Simulation summary

formula & symmetry & case & experiment & theory & remark & result \\
\hline
tetragonal LiBiOS & P4/nmm, no. 129 & - & - & DFT-r2SCAN & - & calculated minimum direct band gap 1.998 eV \\
YLuSi2O7 & C2/m & - & - & vdW-DF-cx & doubtful: it includes the strain energy of another functional's geometry & ΔE vs. C2 order 0.140 meV atom⁻¹ \\
La4Hf3O12 & R-3 & - & - & DFT-HSE06 & - & calculated minimum direct band gap 5.575 eV \\
orthorhombic Ni₂PdPtFe₄ & Pmm2, no. 25 & - & - & PET-OMat-S (machine-learned potential) & - & G_VRH 73.23 GPa; Hill-averaged Young's modulus 188.6 GPa; νH 0.288; polycrystalline longitudinal elastic wave velocity vl 4.820 km/s; polycrystalline transverse sound velocity 2.632 km/s; θD from elastic constants 375.4 K \\
trigonal Cd₄SeTe₃ & P3m1, no. 156 & (0001)-plane biaxial strain: +1% & - & DFT-PBE & without LO-TO splitting & top zone-centre optical mode 171 cm⁻¹ \\
monoclinic Al₇Ni₅Co₂ & P2/m, no. 10 & - & - & MEAM (force field) & - & G_VRH 86.89 GPa; Hill-averaged Young's modulus 220.2 GPa \\
tetragonal Fe & I4/mmm, no. 139 & -1.5% biaxial (001) strain at constant perpendicular cell length & unstrained Fe (γ, Fm-3m): ordered moment 0.7 μB (for Fe, neutron diffraction) & DFT-PBE & - & density of states N(E) averaged over approximately EF ± 0.4 eV 1.191 states/eV per atom; maximum local spin moment 1.527 μ_B; strain energy per atom 9.539 meV atom⁻¹; average of the two in-plane principal stresses (tension taken as positive) -9.239 GPa \\
cubic Al₂PtCo & Fm3̄m, no. 225 & - & - & DFT-PBE & - & V/N 13.3 Å³/atom \\
Nb2TiVO8 & Cm & -0.8% biaxial strain in the (001) plane & - & DFT-HSE06 & - & net spin moment 0.17 μB per atom \\
M'-TaYO₄ & - & under uniaxial strain of +0.5% in the [010] direction & unstrained TaYO4 (P2/c): volume 12.25 Å³/atom (diffraction) & PET-OMAD-S (machine-learned potential) & - & V/N 12.1 Å³/atom \\
tetragonal Sn₄PbTe₅ & I4/mmm, no. 139 & +3% biaxial (100) strain at constant perpendicular cell length & - & DFT-PBEsol & - & strain energy per atom 18.04 meV atom⁻¹; average of the two in-plane principal stresses (tension taken as positive) 2.850 GPa \\
hexagonal W₄HfC₅ & P6̄m2, no. 187 & - & - & MACE-MPA-0 (machine-learned potential) & - & G_VRH 190.8 GPa; Hill-averaged Young's modulus 494.8 GPa; single-crystal elastic constant C11 699.2 GPa; single-crystal elastic constant C12 251.4 GPa; single-crystal elastic constant C13 248.4 GPa; single-crystal elastic constant C33 757.9 GPa \\
hexagonal Ta₄C₃Si & P6₃/mmc, no. 194 & - & - & DFT-r2SCAN & - & density of states N(E) averaged over approximately EF ± 0.4 eV 0.346 states/eV per atom \\
hexagonal MnLiF₃ & P6₃22, no. 182 & - & - & DFT-PBE & not the ground state & ΔEf -2.58 eV/atom \\
orthorhombic Ti₂N₂O & Cmc2₁, no. 36 & under uniaxial strain of -1% in the [001] direction & - & DFT-PBE & - & average electron effective mass 0.96 m_0 \\
rhombohedral Ga₂Co₃Mn₃ & R3̄m, no. 166 & - & - & DFT-PBE & doubtful & density of states N(E) averaged over approximately EF ± 0.2 eV 0.660 states/eV per atom; electron spin polarization in an energy window around EF 7.26 %; maximum local spin moment 3.023 μ_B \\
trigonal MoZrCN & P3m1, no. 156 & under uniaxial strain of +1.5% in the [0001] direction & - & DFT-r2SCAN & - & V/N 11.7 Å³/atom \\
GeSi5 & Imm2 & +2.4% shear strain between [100] and [001] & - & DFT-PBE & - & mh* (harmonic average over directions) 0.209 m_0; strain energy per atom 2.803 meV atom⁻¹; τ 1.788 GPa \\
orthorhombic FeCo & Pmm2, no. 25 & -3% biaxial (001) strain at constant perpendicular cell length & FeCo (Pm-3m): net moment 2.42 μB/atom (at room temperature, by vibrating sample magnetometry, on an annealed powder) & DFT-PBEsol & - & net spin moment 2.07 μB per atom \\
monoclinic Sn₂Ge₂SSe₃ & Pm, no. 6 & - & - & r2SCAN+rVV10 & - & unit cell dimension a 4.571 angstrom; b-axis length 3.914 angstrom; lattice constant c 11.16 angstrom; calculated density 5.421 g cm⁻³; mean nearest-neighbour distance 2.581 angstrom; lattice parameter β (conventional cell) 90.00 deg \\
rhombohedral PbPtSTe & R3m, no. 160 & - & - & MACE-MPA-0 (machine-learned potential) & - & G_VRH 9.49 GPa; Hill-averaged Young's modulus 26.96 GPa; single-crystal elastic constant C11 88.87 GPa; single-crystal elastic constant C12 40.36 GPa; single-crystal elastic constant C13 53.03 GPa; single-crystal elastic constant C33 53.52 GPa \\
monoclinic MgSnO₂ & P2₁/m, no. 11 & - & - & PBE+D3(BJ) & - & ΔEf -1.85 eV/atom \\
tetragonal TiZrBa₂O₆ & P4/mmm, no. 123 & - & - & SevenNet-l3i5 (machine-learned potential) & - & bulk modulus K 155 GPa \\
cubic PbS & Fm3̄m, no. 225 & constrained to the PbSe lattice & unstrained PbS (Fm-3m): band gap 0.41 eV (bulk) & GW (G0W0@PBE) & - & calculated VBM–CBM gap 1.06 eV \\